Nb5Mo3 in #123, 3 GPa by HSE06 => cell volume per atom 16.6 Å^3/atom
AgHg2AlSe4 in #121 by SevenNet-l3i5 (machine-learned potential) => bulk elastic modulus 45 GPa
Pb2CdS2Se in #156 by rev-vdW-DF2 => conduction-band effective mass 0.16 m0
CaLiAl in #189 by PET-OMat-S (machine-learned potential) (remark: doubtful: it relaxed to a cell whose proportions differ from the given one's by over 8%) => bulk elastic modulus 28 GPa
MgPb3Sn2Te6 in #12, 2 GPa by r2SCAN => calculated minimum vertical band gap 0.745 eV
strontium zinc oxide in #166, biaxially strained by +2% in the (10-10) plane by r²SCAN+D4 => static relative permittivity 6.8
open-framework Si (Si24) in Cmcm, -1.6% uniaxial strain along [010] by HSE06 => calculated minimum vertical band gap 1.017 eV, elastic strain energy 3.361 meV/atom, uniaxial normal stress (compression negative) -3.111 GPa; vs experimental value: unstrained Si (Cmcm): smallest direct gap 1.39 eV (powder, optical absorption edge)
Zr3ZnC in #221 by PBEsol (remark: without LO-TO splitting) => highest optical phonon frequency at Γ 631 cm^-1